Calculated properties

DFT-r2SCAN predicts that monoclinic Ba2BiTaO6 (010) (9.1 Å slab) has an electron affinity of 3.35 eV. LAK predicts that Sb substituting for Sn in SnSiO4 in Cmmm (1 in 4) (remark: doubtful: it includes the strain energy of another functional's geometry) has an energy of substitution of 2.88 eV. rev-vdW-DF2 predicts that a neutral Se vacancy in MoSeTe in P-3m1 (under +1.2% of biaxial strain in the (0001) plane (on the ordered crystal's own axes), 24-atom cell) (remark: doubtful) has a cell spin magnetic moment of 0.119 μ_B and a largest on-site spin moment of 0.034 μ_B. DFT-PBE gives monoclinic CsLi2AuS2 in C2/m, monoclinic (remark: doubtful: the cell and its end members may not have kept one structure) a formation energy referenced to the P-3m1 phases of CsLi3S2 and CsAu3S2 of -78.91 meV/atom. DFT-PBEsol gives orthorhombic Sn2GeSiO8 (100) in Cmm2, orthorhombic (9.6 Å slab) a calculated band gap E_g of 0.92 eV. DFT-PBE predicts that a Ge_Si center (next to 1 Mo, 6 Si, 4 Ti and 1 W) in orthorhombic Ti2WMoSi4 in Pmm2, orthorhombic (+1.5% biaxial strain in the (001) plane (indexed on the ordered cell), 25% Ge doping) has a near-Fermi-level density of states (DOS, window half-width ≈ 0.4 eV) of 0.461 states/eV per atom. DFT-PBE predicts that monoclinic Ga2ScAl3B2N8 in Cm, monoclinic (remark: doubtful: the cell and its end members may not have kept one structure) has a formation energy referenced to the Aem2 phases of GaAl2BN4 and GaSc2BN4 of 43.73 meV/atom. DFT-r2SCAN predicts that a N_i[0] center in monoclinic Lu3InN4 in C2/m, monoclinic (simulation box of 32 atoms) has a cell spin magnetic moment of 1 μ_B and a largest on-site spin moment of 0.181 μ_B. DFT (LDA) predicts that a free-standing 2D crystal of 3R-molybdenum ditelluride (2-layer) (remark: doubtful) has a VBM depth below vacuum of 5.00 eV. In experiments on MoTe2 (P63/mmc), the ionisation energy is 4.9 eV ((0001) face, photoemission). MACE-MPA-0 (machine-learned potential) gives a Ca_Sr[0] center in tetragonal Sr2CaTa3O9 in P4/mmm, tetragonal (30-atom supercell, referenced to the pure elements) a formation energy E_f of 0.34 eV. DFT-PBEsol predicts that the (11-20) surface of InAlN2 in P3m1 (6.6 Å film) has a VBM depth below vacuum of 5.50 eV. DFT (LDA) predicts that rhombohedral TiTa3C3 in R3m, rhombohedral has a volume per atom of 11.6 A^3/atom. DFT (LDA) predicts that rhombohedral GaAlO3 in R-3, rhombohedral has a calculated band gap E_g of 3.69 eV. When GaAlO3 (alloy, R-3c) is measured, the band gap is 6.45 eV (film, XPS energy-loss onset). HSEsol gives a neutral Sb vacancy in AlSb in P3m1 (under +1% of biaxial strain in the (0001) plane, 36-atom cell) (remark: doubtful) a calculated largest spacing between adjacent energy levels near the Fermi level of 0.734 eV and a cell spin magnetic moment of 1 μ_B. Experiment gives undoped AlSb (F-43m) a band gap of 1.62 eV (300 K). PBEsol+D3(BJ) predicts that a neutral As-on-Sb antisite in Ga3AsSb2 in I-4m2 (30-atom cell, from the pure elements) (remark: doubtful: it includes the strain energy of another functional's geometry) has a formation energy E_f of -0.23 eV. HSE06@PBE predicts that the (010) surface of MgZnO2 in Cm (4.9 Å film) has a calculated band gap E_g of 3.86 eV. Measurements on Mg0.5Zn0.5O (alloy) find a band gap of 4.5 eV (film). DFT-PBEsol gives a free-standing 2D crystal of monoclinic NbMoS4 in Cm, monoclinic (2-layer) a WF of 6.12 eV. LAK gives a V_Te[0] center (6-fold site) in a sheet of antimony telluride (Sb2Te3) (simulation box of 35 atoms) (remark: doubtful: the moment doesn't fit the electron count, so bands are partly filled on this k-mesh) a cell spin magnetic moment of 1.5 μ_B and a largest on-site spin moment of 0.070 μ_B. revPBE gives CuPt-ordered Ga2AsSb (11-20) (6.2 Å slab) an electron affinity of 4.50 eV. DFT (LDA) gives the (001) surface of Cu2Sb in P4/nmm (6.1 Å film) a near-Fermi-level density of states (DOS, window half-width ≈ 0.2 eV) of 0.383 states/eV per atom. PET-OMat-S (machine-learned potential) gives tetragonal Nb2WCrN2 in P4mm, tetragonal a single-crystal elastic constant C44 of 107.0 GPa, a VRH Poisson's ratio of 0.289, a polycrystalline longitudinal sound velocity of 6.760 km/s, a S-wave velocity of the polycrystalline material of 3.680 km/s and an elastic Debye temperature θ_D of 533.2 K. DFT (LDA) predicts that orthorhombic VTaNbC3 (010) in Imm2, orthorhombic (8.7 Å slab) (remark: doubtful: it includes the strain energy of another functional's geometry) has a surface energy σ of 1.86 J m⁻². DFT-PBE predicts that trigonal TiCuAl3 (11-20) in P3m1, trigonal (4.2 Å slab) has a WF of 4.21 eV. DFT-PBEsol gives the (110) surface of CdO in F-43m (9.1 Å film) (remark: doubtful: it includes the strain energy of another functional's geometry) a surface energy σ of 0.95 J m⁻². In the lab, CdO (Fm-3m) shows a mean surface energy of 0.5 J/m² (rough surface enthalpy from heat of dissolution of powder, heat of solution calorimetry). DFT-PBEsol gives a Sn_Ga center (site 4 of 4) in rhombohedral Ga4AlP5 in R3m, rhombohedral (8.33% Sn doping) a cell parameter a of 3.882 Å, a c of 47.28 Å, an average bond length at the dopant site (4 nearest neighbors) of 2.528 Å and a per-atom volume change ΔV/V_0 of 1.924 %. DFT-PBE predicts that the (001) surface of ZrGeO4 in I41/a (10.7 Å film) has a calculated smallest valence-to-conduction band gap at the same k-point of 3.663 eV. DFT-PBE gives trigonal K3BrI2 (10-10) in P-3m1, trigonal (17.2 Å slab) a calculated band gap E_g of 3.17 eV. PW91 gives TiSi2-type titanium digermanide (100) (6.3 Å slab) (remark: doubtful: it includes the strain energy of another functional's geometry) a surface energy σ of 1.51 J m⁻². rev-vdW-DF2 gives a Cl_i[0] center in trigonal Mg3ICl5 in P31m, trigonal (simulation box of 27 atoms) a calculated largest spacing between adjacent energy levels near the Fermi level of 3.583 eV and a calculated energy separation between the highest filled and lowest empty states of 0.511 eV. DFT-r2SCAN predicts that ilmenite-type magnesium titanate (11-20) (7.6 Å slab) has a VBM depth below vacuum of 7.14 eV. DFT-PBE predicts that orthorhombic YSc2In2N5 (010) in Imm2, orthorhombic (9.4 Å slab) has an electron affinity of 2.57 eV. DFT-PBEsol gives orthorhombic HfMo2Si6 (001) in C222, orthorhombic (19.5 Å slab) a surface energy σ of 2.26 J m⁻².